When Mo2SSe2Te (P3m1) is calculated with HSE06@PBE, the calculated lowest direct bandgap is 1.945 eV. When rutile titanium(IV) oxide is calculated with PBE (remark: doubtful), the CBM effective mass is 0.86 mₑ. Experimentally, TiO2 (anatase, I41/amd) has an electron mass of 1 m_e (smallest effective mass, slightly oxygen-deficient). We ran rev-vdW-DF2 on ruthenium tetraoxide (C2/c) (biaxially strained by +1.5% in the (100) plane, cell otherwise fixed) (remark: doubtful) and found that its hole effective mass mh* harmonically averaged over directions is 4.425 mₑ. When Li2In2SiGe3O12 (P1) is calculated with revTPSS, the hole effective mass mh* harmonically averaged over directions is 2.721 mₑ. When ZrRuC (P-62m) is calculated with PBE (remark: without LO-TO splitting), the highest-frequency Γ mode without LO–TO splitting is 407 cm-1. We ran r2SCAN on barium dihydride (P4_2/mnm) and found that its V/N is 25.1 Å3/atom. Measurements on BaH2 (Pnma) find a volume of 18.54 Å³/atom (diffraction). We ran LDA on bismuth tetrathiophosphate (Cmcm) (remark: doubtful) and found that its CBM effective mass is 0.59 mₑ. When Nb3Mn2CoB (Fd-3m) is calculated with PBE, the highest spin moment of any atom is 2.120 μ_B. We ran r2SCAN on PbCd5S2Se4 (Cm) (ε = +1.5% along [010], all other strain components zero) and found that its CBM effective mass is 0.22 mₑ. When ZnHgS2 (P3m1) is calculated with Stillinger-Weber (force field), the bulk modulus K is 87 GPa. We ran PBEsol on CdSiMoO6 (P312) and found that its V/N is 11.2 Å3/atom. When HfNbSnO6 (Imm2) is calculated with PBE, the V/N is 11.0 Å3/atom.